First-principles data

| crystal | space group | system | observed | theory | remark | result |
|---|---|---|---|---|---|---|
| MoW₂(001) | I4/mmm | 9.4 Å film | - | DFT-PBEsol | - | work function 4.25 eV |
| KBBF (Be₂KBO₃F₂) | R32 | - | optical gap = 9.7 eV (7 K, lowest) | HSE06@PBE | - | calculated widest gap near the Fermi level 7.773 eV; calculated gap between filled and empty levels 7.773 eV |
| ZrHf₃SSe₇ | Cm | - | - | PET-MAD-S 1.6+D3(BJ) (machine-learned potential) | - | lowest optical phonon at the zone centre (negative if imaginary) 43.97 cm⁻¹ |
| MoWS₂Te₂ | Cm | - | - | r2SCAN+D3(BJ) | - | formation energy -0.57 eV/atom |
| Mo₃WN₄ | P6̄m2 | - | - | DFT-PBEsol | - | density of states within about 0.4 eV of the Fermi level 0.400 states/eV per atom |
| alpha-AlH₃(112̄0) | - | 6.7 Å film | - | HSE06@PBE | - | ionization potential 7.20 eV |
| PbSi₃C₃Sn | - | neutral Sn_Pb in a sheet, 32-atom cell | - | DFT-PBEsol | doubtful | density of states within about 0.4 eV of the Fermi level 0.209 states/eV per atom |
| anti-Ruddlesden-Popper Ca4Sb2O | I4/mmm | neutral Ca vacancy (10-fold site), 35-atom cell | - | DFT-r2SCAN | - | calculated widest gap near the Fermi level 1.394 eV; calculated gap between filled and empty levels 0.000 eV |
| L10 CuNi(110) | P4/mmm | 3.4 Å film | - | DFT (LDA) | - | work function 5.33 eV |
| GeSi₂ | P3̄m1 | - | - | RPBE | - | calculated widest gap near the Fermi level 0.654 eV; calculated gap between filled and empty levels 0.654 eV |
| Sb2Se2Te | R-3m | sheet, 1 layer | - | PBE+D3 | - | electron affinity 4.56 eV |
| NiAs-type TiS(101̄0) | - | 5.5 Å film | - | DFT-PBE | - | density of states within about 0.2 eV of the Fermi level 0.651 states/eV per atom |
| NiO | Fm-3m | - | a = 4.177 Å (undoped) | DFT-PBEsol | doubtful | lattice constant a 4.094 Å |
| ZrHfSnBaO₆ | Fmm2 | - | - | MACE-MPA-0+D3(BJ) (machine-learned potential) | - | formation energy -3.11 eV/atom |
| Cd₂MgTe₃(112̄0) | P3m1 | 9.3 Å film | - | MACE-MPA-0 (machine-learned potential) | - | surface energy 0.21 J/m2 |
| Co₅Fe₂(100) | C2/m | 8.1 Å film | - | PET-OMat-S (machine-learned potential) | - | surface energy 2.36 J/m2 |
| Al2SbAs | P-4m2 | Ge substituting for Al, 1 in 16 | - | SCAN | - | calculated widest gap near the Fermi level 0.573 eV; calculated gap between filled and empty levels 0.000 eV |
| Sc4InN5 | C2/m | (100) surface, 13.8 Å film | - | r2SCAN+SOC | doubtful: it includes the strain energy of another functional's geometry | surface energy 3.51 J/m2 |
| Hf₂Si(101) | I4/mcm | 10.0 Å film | - | DFT-PBE | - | density of states within about 0.2 eV of the Fermi level 0.619 states/eV per atom |
| Al4P2AsSb | Cm | - | - | PET-OMAD-S+D3(BJ) (machine-learned potential) | - | shear modulus (Hill average) 33.45 GPa; Young's modulus (Hill average) 87.03 GPa; Poisson's ratio (Hill average) 0.301; Vickers hardness (empirical estimate) 5.050 GPa; longitudinal speed of sound in a polycrystal 5.874 km/s; transverse speed of sound in a polycrystal 3.134 km/s |
| Ge2TeSe | Pmc21 | sheet, 1 layer | - | GLLB-SC | doubtful | electron effective mass 0.12 m_e |
| stishovite (SiO₂) | - | N_O, 6.25% N | undoped SiO2 (P42/mnm): optical gap = 8.75 eV (single crystal, 290 K, optical absorption threshold) | PBE0@PBE | - | calculated widest gap near the Fermi level 4.801 eV; calculated gap between filled and empty levels 3.420 eV; net spin moment of the cell 1 μB; largest spin moment on one atom 0.282 μB |
| β-InSe | - | Pb_In, 1 in 16 | - | DFT (LDA) | doubtful | net spin moment of the cell 0.438 μB; largest spin moment on one atom 0.044 μB |
| MoW₃Si₈ | Cmmm | - | - | DFT (LDA) | doubtful: it includes the strain energy of another functional's geometry | formation energy -0.46 eV/atom |